Q: What does MACE-MPA-0 (machine-learned potential) give for Ag2Rh4Sc2B [#139]?
A: The formation energy is -0.55 eV per atom.

Task: estimate the rMS-RPBEl result for C50H56F4N4S2 [#2] (remark: doubtful: it includes the strain energy of another functional's geometry).
Answer: formation energy -0.10 eV per atom

Task: estimate the PBEsol result for Ba2ScAuO6 [Fm-3m].
Answer: formation energy -2.19 eV per atom

Task: estimate the PET-MAD-S 1.6 (machine-learned potential) result for PtSnS4 [#12] (remark: doubtful: it includes the strain energy of another functional's geometry).
Answer: formation energy -0.51 eV per atom

Task: estimate the r2SCAN result for V2CoSn [Immm].
Answer: formation energy -0.02 eV per atom

Q: What does r2SCAN give for P8TeSe11 [#1] (remark: doubtful: it includes the strain energy of another functional's geometry)?
A: The formation energy is -0.05 eV per atom.

Q: What does HSE06 give for Ti5Fe [Cmmm]?
A: The formation energy is 0.05 eV per atom.

Task: estimate the PBEsol result for SnBePSb [#9].
Answer: formation energy -0.08 eV per atom

Task: estimate the MACE-MPA-0 (machine-learned potential) result for Al2Cu3Ti3Ni2 [#6].
Answer: formation energy -0.22 eV per atom

Task: estimate the PBEsol result for Li2HgSiSe4 [I-42m].
Answer: formation energy -0.71 eV per atom

Task: estimate the AM05 result for Pd4CrTi [#12] (remark: not the ground state; doubtful: it includes the strain energy of another functional's geometry).
Answer: formation energy -0.33 eV per atom

Task: estimate the AM05 result for iron trigallide [#136] (remark: doubtful: it includes the strain energy of another functional's geometry).
Answer: formation energy -0.29 eV per atom
In experiments on FeGa3 (P42/mnm), the formation enthalpy is -99.2 kJ/mol (powder, 298 K, direct synthesis calorimetry).

Task: estimate the r2SCAN result for Sn4PdCa [#63].
Answer: formation energy -0.37 eV per atom

Task: estimate the LDA result for Fe2NbZr3 [#123].
Answer: formation energy -0.16 eV per atom

Q: What does RPA@r2SCAN give for ZnCoZr2 [#123] (remark: not the ground state; doubtful)?
A: The formation energy is -0.26 eV per atom.

Q: What does RPA@PBEsol give for Co3W [#223] (FM state) (remark: doubtful: it includes the strain energy of another functional's geometry)?
A: The formation energy is 0.20 eV per atom.